{"formula": "Mg3InGaO6 (magnesium indium gallium oxide)", "sg": "R3m, rhombohedral", "xc": "SevenNet-l3i5 (machine-learned potential)", "bulk modulus [GPa]": 128}
{"formula": "ordered ZnS0.25Se0.25Te0.5", "sg": "P3m1, trigonal", "xc": "PET-OMAD-S (machine-learned potential)", "bulk modulus [GPa]": 56}
{"formula": "Ga5AlN6 (gallium aluminum nitride)", "sg": "R3, rhombohedral", "xc": "MACE-MPA-0 (machine-learned potential)", "bulk modulus [GPa]": 159}
{"formula": "ordered Hf0.5Zr0.5N", "sg": "C2/m, monoclinic", "xc": "PET-OMAD-S (machine-learned potential)", "bulk modulus [GPa]": 234}
{"formula": "YInN2 (yttrium indium nitride)", "sg": "P4/mmm, tetragonal", "xc": "DFT-LDA", "bulk modulus [GPa]": 177}
{"formula": "HfNbC2 (hafnium niobium carbide)", "sg": "P4/mmm, tetragonal", "xc": "DFT (PBE)", "bulk modulus [GPa]": 270}
{"formula": "intermetallic Fe2PtNi", "sg": "Pmm2, orthorhombic", "xc": "EAM (force field)", "bulk modulus [GPa]": 174}
{"formula": "Mo6GaP (molybdenum gallium phosphide)", "sg": "Pm-3, cubic", "xc": "PET-OMAD-S (machine-learned potential)", "bulk modulus [GPa]": 247}
{"formula": "SnTiN2", "sg": "R-3m", "xc": "PET-OMAD-S (machine-learned potential)", "bulk modulus [GPa]": 162}
{"formula": "ordered Hg0.5Zn0.5Te", "sg": "P-4m2, tetragonal", "xc": "DFT (PBEsol)", "bulk modulus [GPa]": 46}
{"formula": "ordered CaZr0.5Ti0.5O3", "sg": "P4/mmm, tetragonal", "xc": "rigid-ion Morse (force field)", "bulk modulus [GPa]": 181}
{"formula": "intermetallic CoNiCu", "sg": "P3m1, trigonal", "xc": "EAM (force field)", "bulk modulus [GPa]": 155}
{"formula": "ordered Sn0.5Ge0.5O2", "sg": "Cmmm, orthorhombic", "xc": "DFT (PBE)", "bulk modulus [GPa]": 188}
{"formula": "SnNbGe2 (tin niobium germanide)", "sg": "P-4m2, tetragonal", "xc": "MACE-MPA-0 (machine-learned potential)", "bulk modulus [GPa]": 58}
{"formula": "NbP", "sg": "I41md", "xc": "MACE-MPA-0+D3(BJ) (machine-learned potential)", "bulk modulus [GPa]": 259, "expt.": "bulk modulus 207 GPa (synchrotron XRD in a diamond anvil cell)"}
{"formula": "PbSn3S4 (lead tin sulfide)", "sg": "R-3m, rhombohedral", "xc": "DFT (PBE)", "bulk modulus [GPa]": 53}
{"formula": "ZrPtSe4 (zirconium platinum selenide)", "sg": "P2/m, monoclinic", "xc": "rev-vdW-DF2", "bulk modulus [GPa]": 35}
{"formula": "intermetallic RuCuAl2", "sg": "Amm2, orthorhombic", "xc": "PET-OMat-S (machine-learned potential)", "bulk modulus [GPa]": 152}
{"formula": "intermetallic AuNi6Al", "sg": "P4/mmm, tetragonal", "xc": "PET-OMat-S (machine-learned potential)", "bulk modulus [GPa]": 183}
{"formula": "ordered W0.5Mo0.5O3", "sg": "Fm-3m, cubic", "xc": "PET-OMAD-S (machine-learned potential)", "bulk modulus [GPa]": 224}
{"formula": "MgSnN2 (magnesium tin nitride)", "sg": "I-42d, tetragonal", "xc": "MACE-MPA-0 (machine-learned potential)", "bulk modulus [GPa]": 141}
{"formula": "YScN2 (yttrium scandium nitride)", "sg": "P4/mmm, tetragonal", "xc": "optB86b-vdW", "bulk modulus [GPa]": 182}
{"formula": "Ta", "sg": "Im-3m", "xc": "PBE+D3(BJ)-ATM+SOC", "bulk modulus [GPa]": 206, "expt.": "bulk modulus 194 GPa (isothermal, pressure derivative fixed from ultrasonics, diamond anvil cell XRD)"}
{"formula": "ordered Zn2Sn0.25Si0.25Ge0.5", "sg": "I4/mmm, tetragonal", "xc": "PET-OMat-S (machine-learned potential)", "bulk modulus [GPa]": 54}